Calculated properties

Measurements on AuHf2 (I4/mmm) find a volume of 20.19 Å³/atom (diffraction). revPBE+D3 gives AuHf2 (space group #139) a volume of 19.9 Å³/atom. Measurements on AlN (P63mc) find a C33 of 389 GPa, a C44 of 118 GPa and a C66 of 135 GPa (wurtzite, 300 K, obtained as (C11-C12)/2). r²SCAN+D3 gives aluminum nitride a stiffness matrix element C33 of 386 GPa, a stiffness matrix element C44 of 124 GPa and a stiffness matrix element C66 of 135 GPa.